{"compound": "scheelite-type MoBaO4", "space_group": "No. 88", "system": "single point on the r2SCAN geometry", "method": "DD-RSH-CAM with spin-orbit coupling", "calculated minimum direct energy gap [eV]": 7.44, "experimental value": "optical gap 4.47 eV (scheelite, powder, ball-milled 30 min at 850 rpm, crystallite size 27 nm, UV-Vis absorption)"}
{"compound": "calcium nitride Ca2N", "space_group": "No. 166", "method": "revPBE+D3", "atomic volume [Å3/atom]": 23, "experimental value": "volume 24.02 Å³/atom (298 K, diffraction)"}
{"compound": "chromium gallium carbide Cr2GaC", "space_group": "No. 194", "method": "optB88-vdW", "Cr spin moment [Bohr magnetons]": 0.64}
{"compound": "barium lanthanum indium sulfide BaLa2In2S7", "space_group": "No. 55", "method": "DFT-HSE06", "a [Å]": 11.662, "lattice parameter b [Å]": 12.481, "c-axis length [Å]": 4.074}
{"compound": "Pb2V2O11Se2", "space_group": "No. 2", "method": "r²SCAN+D4", "formation energy from the elements [eV/atom]": -1.7}
{"compound": "rock-salt EuTe", "space_group": "Fm-3m", "method": "DFT-r2SCAN", "longitudinal velocity of sound [km/s]": 3.27, "ΘD [K]": 193, "experimental value": "Debye temperature 134 K (NaCl type, diffraction, from X-ray Debye-Waller factors)"}
{"compound": "rock-salt SrS", "space_group": "No. 225", "method": "DFT (LDA)", "remark": "of the electrons alone, at long wavelengths", "index of refraction (n)": 2.23, "optical anisotropy Δn": 0.000, "experimental value": "refractive index 2.107 (at 589 nm, 298 K)"}
{"compound": "bromargyrite (AgBr)", "method": "DFT-PBEsol", "B0 [GPa]": 52, "experimental value": "bulk modulus 40.6 GPa (rock salt, single crystal, from stiffness constants)"}